First-principles data

Task: estimate the PW91 result for TiTaNbCo9 (space group No. 99).
Answer: V/N 11.7 Å³ per atom

Q: What does PET-OMAD-S (machine-learned potential) give for Ba2TiSnO6 (space group No. 225) (+1.5% biaxial strain in the (110) plane)?
A: The V/N is 13.6 Å³ per atom.

Task: estimate the PET-OMAD-S (machine-learned potential) result for InGa4P3As2 (space group No. 160) (+2% uniaxial strain along [0001]).
Answer: V/N 22.4 Å³ per atom

Task: estimate the GGA-PBE result for 4H-Ge (space group P63/mmc).
Answer: V/N 24.0 Å³ per atom
In the lab, Ge (Fd-3m) shows a volume of 22.63 Å³/atom (298 K, diffraction).

Q: What does GGA-PBEsol give for Li2Co3TaO8 (space group No. 166)?
A: The V/N is 9.5 Å³ per atom.

Q: What does PET-MAD-S 1.6+D3(BJ) (machine-learned potential) give for ZrPtS4 (space group No. 10) (+3% uniaxial strain along [010])?
A: The V/N is 21.1 Å³ per atom.

Task: estimate the PET-OMat-S (machine-learned potential) result for PdNiGeSi (space group No. 31) (+0.5% biaxial strain in the (100) plane).
Answer: V/N 14.4 Å³ per atom

Task: estimate the PET-OMAD-S (machine-learned potential) result for orthorhombic PtSi (space group No. 62) (-1.5% biaxial strain in the (001) plane).
Answer: V/N 14.6 Å³ per atom
Measurements on unstrained PtSi (Pnma) find a volume of 14.95 Å³/atom (diffraction).

Task: estimate the GGA-PBEsol result for Ge8S3Se5 (space group No. 12) (at 0.5 GPa).
Answer: V/N 20.5 Å³ per atom

Q: What does PET-MAD-S 1.6+D3(BJ) (machine-learned potential) give for Ga5Al2P2As5 (space group No. 160) (+1.5% uniaxial strain along [1-100])?
A: The V/N is 21.9 Å³ per atom.

Task: estimate the DFT-LDA result for α-SnO.
Answer: V/N 16.5 Å³ per atom
Experimentally, it has a volume of 17.46 Å³/atom (diffraction).

Q: What does PET-MAD-S 1.6 (machine-learned potential) give for MoCrNi2 (space group No. 123) (-1.2% biaxial strain in the (001) plane)?
A: The V/N is 11.7 Å³ per atom.

Q: What does SevenNet-l3i5+D3(BJ) (machine-learned potential) give for trigonal Te (space group No. 152) (-0.75% biaxial strain in the (0001) plane)?
A: The V/N is 32.0 Å³ per atom.
As measured, unstrained Te (P3121) has a volume of 33.99 Å³/atom (diffraction).

Task: estimate the r²SCAN result for Bi4PO4I (space group No. 12).
Answer: V/N 20.1 Å³ per atom

Q: What does GGA-PBEsol give for hexagonal InGaO3 (space group No. 194)?
A: The V/N is 11.6 Å³ per atom.
Experiment gives it a volume of 11.42 Å³/atom (diffraction).

Task: estimate the rSCAN result for BaSrZr2O6 (space group No. 225).
Answer: V/N 14.5 Å³ per atom

Q: What does MACE-MPA-0 (machine-learned potential) give for W3MoSi8 (space group No. 12) (-1.5% biaxial strain in the (001) plane)?
A: The V/N is 13.2 Å³ per atom.

Q: What does PET-MAD-S 1.6 (machine-learned potential) give for La2AuGe3Si3 (space group Amm2) (at 4 GPa)?
A: The V/N is 20.8 Å³ per atom.

Task: estimate the GGA-PBEsol result for LiAlO2 (space group No. 156).
Answer: V/N 10.0 Å³ per atom
Experimentally, LiAlO2 (P41212) has a volume of 10.43 Å³/atom (345 K, diffraction).

Task: estimate the Tersoff (force field) result for SiC2 (space group P-3m1) (-1% biaxial strain in the (0001) plane).
Answer: V/N 9.3 Å³ per atom

Task: estimate the GGA-PBEsol result for B1 MgTe.
Answer: V/N 25.7 Å³ per atom
In experiments on MgTe (P63mc), the volume is 33.00 Å³/atom (diffraction).

Task: estimate the r²SCAN result for B2 YZn (space group No. 221).
Answer: V/N 22.6 Å³ per atom
In experiments on it, the volume is 22.56 Å³/atom (diffraction).

Task: estimate the PET-MAD-S 1.6 (machine-learned potential) result for Ga3PAsSb (space group No. 156).
Answer: V/N 23.9 Å³ per atom

Q: What does GGA-PBEsol give for CdIn2Se4 (space group No. 5)?
A: The V/N is 28.2 Å³ per atom.